In2GaAlAs4 (No. 25), +2.4% shear strain between [100] and [001]; CHGNet 0.3.0 (machine-learned potential); energy relative to the unstrained cell: 0.315 meV/atom; shear stress: 0.162 GPa
Sn2CSi5 (No. 35), at 2 GPa; r2SCAN meta-GGA; lattice constant a: 7.565 Å; lattice constant b: 7.707 Å; lattice constant c: 5.475 Å; density: 4.056 g/cm³; mean distance to the nearest neighbour: 2.198 Å; shortest distance from Sn to its first shell of neighbours: 2.280 Å
HgP2 (No. 14), on the lattice of ZnP2; r2SCAN meta-GGA (remark: doubtful); mean electron mass: 0.67 m_e
L12 Pt3Sn (No. 221); DFT (PBE); energy of formation: -0.4 eV/atom; vs experiment: formation enthalpy = -200.8 kJ/mol (298 K, direct calorimetry)
Ta3Se4 (C2/m); DFT (PBEsol) (remark: doubtful: it includes the strain energy of another functional's geometry); energy of formation: -0.7 eV/atom
AuCu9In2 (No. 65), at 6 GPa; DFT-LDA; density of states within about 0.4 eV of the Fermi level: 0.304 states/eV per atom
zinc blende ZnS (No. 216); HSE06@PBE; calculated smallest direct gap: 3.393 eV; vs experiment: band gap = 3.7 eV (zincblende, 300 K)
TiNbCSi (No. 160); SevenNet-l3i5 (machine-learned potential) (remark: without LO-TO splitting); top optical phonon: 538 cm-1